Computed values

At the PBEsol level, Au2Pd2Zn in I4/mmm shows an average volume per atom of 15 Å^3/atom.
At the HSE06+D3 level, N in P6_3/mmc (at p = 1 GPa) (remark: doubtful: two programs disagree under rVV10) shows an average volume per atom of 19 Å^3/atom.
According to PET-OMAD-S (machine-learned potential), AgAuCuPd in P4mm has an average volume per atom of 15 Å^3/atom.
According to HISS, Co2PtNi in I4/mmm (-1% biaxial strain in the (100) plane) has an average volume per atom of 13 Å^3/atom.
According to r2SCAN, CGe4Si in P3m1 (at p = 6 GPa) has an average volume per atom of 18 Å^3/atom.
At the PET-OMAD-S (machine-learned potential) level, wurtzite GaN shows an average volume per atom of 11 Å^3/atom. When it is measured, the volume is 11.52 Å³/atom (diffraction).
At the PBEsol level, In3LaSc2Te6 in Cm shows an average volume per atom of 31 Å^3/atom.
According to r2SCAN+SOC, AgAu2In2Sn in P-4m2 ((001) biaxial strain, ε = -1.5%) has an average volume per atom of 23 Å^3/atom.
At the rVV10 level, TiSn3S3Se5 in P3m1 shows an average volume per atom of 25 Å^3/atom.
According to revPBE0, chalcopyrite ZnGeSb2 in I-42d (+1.5% biaxial strain in the (001) plane) has an average volume per atom of 29 Å^3/atom.
At the PBEsol level, Be2Zn2TeSe3 in C2 shows an average volume per atom of 21 Å^3/atom.
At the r2SCAN level, Ge6MoSi5 in P3m1 shows an average volume per atom of 22 Å^3/atom.
According to HSE06, Pb3Se3TeZn in R3m has an average volume per atom of 29 Å^3/atom.
At the r2SCAN+SOC level, AgInLa6Zn4 in I4/mmm shows an average volume per atom of 27 Å^3/atom.
At the SevenNet-l3i5 (machine-learned potential) level, Cl6Cs2LiTl in Fm-3m ((001) biaxial strain, ε = +1.5%) shows an average volume per atom of 30 Å^3/atom.
At the r2SCAN level, BaFeP2Rh in I-4m2 shows an average volume per atom of 19 Å^3/atom.
According to HSE06, Y2CuPt in Fm-3m has an average volume per atom of 21 Å^3/atom.
According to HISS, NPt6Zn2 in Fm-3m has an average volume per atom of 14 Å^3/atom.
According to PBEsol, CGa2LaMo2 in P4/mmm has an average volume per atom of 17 Å^3/atom.
At the BEEF-vdW level, Li2O in Fm-3m (+4.5% [001] uniaxial strain) shows an average volume per atom of 9 Å^3/atom. In experiments on unstrained Li2O (Fm-3m), the volume is 8.23 Å³/atom (diffraction).
At the SCAN+rVV10 level, Al3InN4 in P-43m shows an average volume per atom of 11 Å^3/atom.
At the PET-MAD-S 1.6 (machine-learned potential) level, AtCl2Li3 in Imm2 ((001) biaxial strain, ε = -1.2%) shows an average volume per atom of 25 Å^3/atom.
At the r2SCAN level, In2MgSSeTe2 in P1 shows an average volume per atom of 32 Å^3/atom.
According to r2SCAN, B5N2P2As in Cm has an average volume per atom of 10 Å^3/atom.